{"formula": "YGe3", "sg": "Pm-3m", "xc": "GGA-PBEsol", "remark": "without LO-TO splitting", "highest-frequency Γ mode without LO–TO splitting [cm^-1]": 201}
{"formula": "InPS3", "sg": "Immm", "xc": "HSE", "calculated energy gap [eV]": 2.3}
{"formula": "HPbSeCl", "sg": "C2/m", "xc": "SCAN", "calculated energy gap [eV]": 2.0}
{"formula": "Cd3ZnS3Te", "sg": "Pm", "xc": "HISS", "cell volume per atom [Å³ per atom]": 26}
{"formula": "PdIn2SnBi", "sg": "P3m1", "xc": "PET-OMat-S (machine-learned potential)", "stiffness matrix element C44 [GPa]": 18.58, "VRH Poisson's ratio": 0.405, "polycrystalline longitudinal sound velocity [km s⁻¹]": 2.724, "transverse wave speed c_T in a polycrystalline solid [km s⁻¹]": 1.087, "Debye temperature derived from elastic moduli [K]": 122.1}
{"formula": "Al2SeS", "sg": "P3m1", "xc": "HSE06+D3", "calculated density [g cm⁻³]": 2.896, "mean nearest-neighbour (NN) spacing [Å]": 2.372, "unit cell dimension a [Å]": 3.641, "c-axis lattice parameter [Å]": 16.48, "⟨d⟩ from the Al site to its 4 NNs [Å]": 2.423}
{"formula": "Sb2SSeTe", "sg": "P21/m", "case": "+3% biaxial strain in the (010) plane", "xc": "r2SCAN+D3(BJ)", "unit cell dimension a [Å]": 7.316, "b [Å]": 4.040, "c-axis lattice parameter [Å]": 10.64, "calculated density [g cm⁻³]": 5.262, "mean nearest-neighbour (NN) spacing [Å]": 2.677, "distance from antimony to the closest atom in its first coordination shell [Å]": 2.502}
{"formula": "ZnSiAs2", "sg": "Pna21", "xc": "LDA", "cell volume per atom [Å³ per atom]": 21}
{"formula": "TiZrGe", "sg": "Pmm2", "xc": "HSE", "remark": "doubtful: it includes the strain energy of another functional's geometry", "enthalpy of formation [eV/atom]": -0.6}
{"formula": "ScBiO3", "sg": "Cc", "xc": "r²SCAN", "cell volume per atom [Å³ per atom]": 14, "experimental value": "ScBiO3 (C2): volume = 13.73 Å³/atom (diffraction)"}
{"formula": "Nb2V3Fe", "sg": "R-3m", "case": "-1.5% biaxial strain in the (0001) plane", "xc": "SCAN", "average DOS within approximately ±0.2 eV of the Fermi level [states/eV per atom]": 0.883}
{"formula": "potassium tellurite (K2TeO3)", "sg": "Cc", "xc": "GGA-PBEsol", "transverse wave speed c_T in a polycrystalline solid [km s⁻¹]": 1.883, "Debye temperature derived from elastic moduli [K]": 231.9}
{"formula": "BaSnSSe", "sg": "Pmm2", "xc": "GGA-PBEsol", "enthalpy of formation [eV/atom]": -1.2}
{"formula": "Th2N2Se", "sg": "P-3m1", "case": "+1% uniaxial strain along [1-100]", "xc": "HSE", "calculated minimum vertical band gap [eV]": 2.455}
{"formula": "Sr2PtPd3", "sg": "R-3m", "case": "-1.6% biaxial strain in the (10-10) plane", "xc": "HSE", "average DOS within approximately ±0.2 eV of the Fermi level [states/eV per atom]": 0.301, "strain energy [meV per atom]": 5.335, "avg. in-plane stress (+ = tension) [GPa]": -2.610}
{"formula": "chalcopyrite cadmium silicon phosphide", "case": "+1.5% uniaxial strain along [100]", "xc": "HSE", "cell volume per atom [Å³ per atom]": 21}
{"formula": "Cs2HgSe2", "sg": "I4/mmm", "xc": "HSE", "calculated energy gap [eV]": 2.7, "experimental value": "Cs2HgSe2 (Pbam): band gap = 2.9 eV (powder, diffuse reflectance)"}
{"formula": "In2Ga2NSb3", "sg": "P3m1", "case": "+2.4% shear strain between [11-20] and [0001]", "xc": "r2SCAN+SOC", "average DOS within approximately ±0.2 eV of the Fermi level [states/eV per atom]": 0.129}
{"formula": "AgCuAl2S2Te2", "sg": "C2", "xc": "optPBE-vdW", "cell volume per atom [Å³ per atom]": 25}
{"formula": "Rb4HgP2", "sg": "R-3m", "xc": "r²SCAN", "calculated energy gap [eV]": 1.1}
{"formula": "TiMoSi", "sg": "Ima2", "xc": "r²SCAN", "average DOS within approximately ±0.2 eV of the Fermi level [states/eV per atom]": 0.639, "direction-averaged ω_p [eV]": 2.405, "orientation-averaged ρλ product [10⁻¹⁶ Ω m²]": 24.56}
{"formula": "LiYSe2", "sg": "P3m1", "xc": "GGA-PBEsol", "stiffness matrix element C13 [GPa]": 21.15, "stiffness matrix element C33 [GPa]": 65.22, "stiffness matrix element C44 [GPa]": 1.07, "VRH Poisson's ratio": 0.385}
{"formula": "PbGe3Si", "sg": "Imm2", "case": "+1.5% uniaxial strain along [010]", "xc": "r²SCAN", "cell volume per atom [Å³ per atom]": 26}
{"formula": "Hf2GaSb3", "sg": "P-4m2", "case": "at 6 GPa", "xc": "TPSS", "average DOS within approximately ±0.2 eV of the Fermi level [states/eV per atom]": 0.344}